DFT results

Task: estimate the MACE-MPA-0 (machine-learned potential) result for PbSi3C2Ge2 [Amm2] (remark: doubtful: it relaxed to a cell whose proportions differ from the given one's by over 8%; without LO-TO splitting).
Answer: highest optical phonon frequency at Γ 701 cm^-1

Task: estimate the Tersoff (force field) result for GeSi7 [Cmm2] (at a pressure of 1.5 GPa) (remark: without LO-TO splitting).
Answer: highest optical phonon frequency at Γ 582 cm^-1

Task: estimate the MACE-MPA-0 (machine-learned potential) result for zinc blende mercury(II) selenide [F-43m] (+2.4% biaxial strain parallel to (111), zero out-of-plane strain) (remark: without LO-TO splitting).
Answer: highest optical phonon frequency at Γ 98 cm^-1
When unstrained HgSe (F-43m) is measured, the highest zone-centre phonon is 133 cm⁻¹ (90 K, Raman scattering).

Q: What does PET-MAD-S 1.6 (machine-learned potential) give for Mo3Ag [P2/m] (remark: without LO-TO splitting)?
A: The highest optical phonon frequency at Γ is 254 cm^-1.

Task: estimate the EAM (force field) result for Fe2CoPt3Ni2 [Pmmm] (remark: without LO-TO splitting).
Answer: highest optical phonon frequency at Γ 265 cm^-1

Task: estimate the PET-OMat-S (machine-learned potential) result for CdPbSe2 [P3m1] (lattice fixed to that of CdHgSe2) (remark: without LO-TO splitting).
Answer: highest optical phonon frequency at Γ 197 cm^-1

Task: estimate the PET-OMAD-S (machine-learned potential) result for Ta2MoO8 [Cmmm] (remark: without LO-TO splitting).
Answer: highest optical phonon frequency at Γ 936 cm^-1

Task: estimate the SevenNet-l3i5 (machine-learned potential) result for Ba2SrHf3O9 [P-3m1] (remark: without LO-TO splitting).
Answer: highest optical phonon frequency at Γ 790 cm^-1

Task: estimate the DFT (PBE) result for marcasite-type RuAs2 [Pnnm] (+1.5% uniaxial strain along [010]) (remark: without LO-TO splitting).
Answer: highest optical phonon frequency at Γ 286 cm^-1

Task: estimate the r2SCAN meta-GGA result for C (carbon) [Fd-3m] (remark: without LO-TO splitting).
Answer: highest optical phonon frequency at Γ 1323 cm^-1
As measured, it has a highest zone-centre phonon of 1332 cm⁻¹ (diamond, single crystal, T2g, Raman).

Q: What does PET-OMAD-S (machine-learned potential) give for Si5C4Ge [Cm] (remark: without LO-TO splitting)?
A: The highest optical phonon frequency at Γ is 806 cm^-1.

Task: estimate the DFT (PBEsol) result for CsKZnSe2 [P-4m2] (remark: without LO-TO splitting).
Answer: highest optical phonon frequency at Γ 165 cm^-1

Q: What does PET-MAD-S 1.6+D3(BJ) (machine-learned potential) give for PbZnTe2 [P-6m2] (remark: without LO-TO splitting)?
A: The highest optical phonon frequency at Γ is 230 cm^-1.

Q: What does PET-OMat-S (machine-learned potential) give for ZrHfSi2 [P2_1/m] (remark: without LO-TO splitting)?
A: The highest optical phonon frequency at Γ is 389 cm^-1.

Task: estimate the SevenNet-0 (machine-learned potential) result for HfPbCSn [P3m1] (remark: without LO-TO splitting).
Answer: highest optical phonon frequency at Γ 695 cm^-1

Q: What does DFT (PBE) give for BaCaHf2O6 [P4/mmm] (remark: without LO-TO splitting)?
A: The highest optical phonon frequency at Γ is 799 cm^-1.

Task: estimate the SevenNet-0 (machine-learned potential) result for Ba2SnZrO6 [P4/mmm] (remark: without LO-TO splitting).
Answer: highest optical phonon frequency at Γ 669 cm^-1

Task: estimate the SevenNet-0+D3(BJ) (machine-learned potential) result for ScIn3O6 [R3] (remark: without LO-TO splitting).
Answer: highest optical phonon frequency at Γ 583 cm^-1

Task: estimate the PET-OMat-S (machine-learned potential) result for Mg4P2Se [P4/mmm] (remark: without LO-TO splitting).
Answer: highest optical phonon frequency at Γ 315 cm^-1

Q: What does DFT (PBEsol) give for In5As3Sb2 [I-4m2] (remark: without LO-TO splitting)?
A: The highest optical phonon frequency at Γ is 209 cm^-1.

Q: What does SevenNet-0 (machine-learned potential) give for ScInN2 [Cm] (remark: without LO-TO splitting)?
A: The highest optical phonon frequency at Γ is 601 cm^-1.

Task: estimate the DFT (PBE) result for wurtzite aluminium nitride [P6_3mc] (uniaxial strain ∥ [11-20]: -1.5%) (remark: without LO-TO splitting).
Answer: highest optical phonon frequency at Γ 712 cm^-1
In the lab, AlN (F-43m) shows a highest zone-centre phonon of 646 cm⁻¹ (film, infrared spectroscopic ellipsometry).

Q: What does DFT (PBEsol) give for a freestanding sheet of WSSe (ε_biax = -1.2% in plane) (remark: without LO-TO splitting)?
A: The highest optical phonon frequency at Γ is 423 cm^-1.

Q: What does DFT (PBEsol) give for Na3As-type trilithium phosphide ((11-20) in-plane biaxial strain of -0.5%) (remark: without LO-TO splitting)?
A: The highest optical phonon frequency at Γ is 496 cm^-1.

Task: estimate the GFN1-xTB (tight binding) result for NbSe2 [R-3m] (remark: without LO-TO splitting).
Answer: highest optical phonon frequency at Γ 283 cm^-1

Q: What does DFT (PBEsol) give for Al3As2Sb [P3m1] (remark: without LO-TO splitting)?
A: The highest optical phonon frequency at Γ is 368 cm^-1.

Q: What does PET-MAD-S 1.6 (machine-learned potential) give for Pb4Ge5C [R3m] (remark: without LO-TO splitting)?
A: The highest optical phonon frequency at Γ is 601 cm^-1.

Task: estimate the DFT (PBE) result for HfZrN2 [P4/mmm] (+3% biaxial strain parallel to (001), zero out-of-plane strain) (remark: without LO-TO splitting).
Answer: highest optical phonon frequency at Γ 482 cm^-1

Task: estimate the DFT-LDA result for YGaN2 [P3m1] (remark: without LO-TO splitting).
Answer: highest optical phonon frequency at Γ 647 cm^-1

Q: What does DFT (PBEsol) give for Bi2O2Se (bismuth oxyselenide) [I4/mmm] (uniaxial strain ∥ [001]: +1.5%) (remark: without LO-TO splitting)?
A: The highest optical phonon frequency at Γ is 441 cm^-1.

Task: estimate the DFT (PBE) result for NaLaZr2O6 [Pmm2] (remark: without LO-TO splitting).
Answer: highest optical phonon frequency at Γ 736 cm^-1

Q: What does PET-MAD-S 1.6 (machine-learned potential) give for Au2SnSe3 [Imm2] (remark: without LO-TO splitting)?
A: The highest optical phonon frequency at Γ is 229 cm^-1.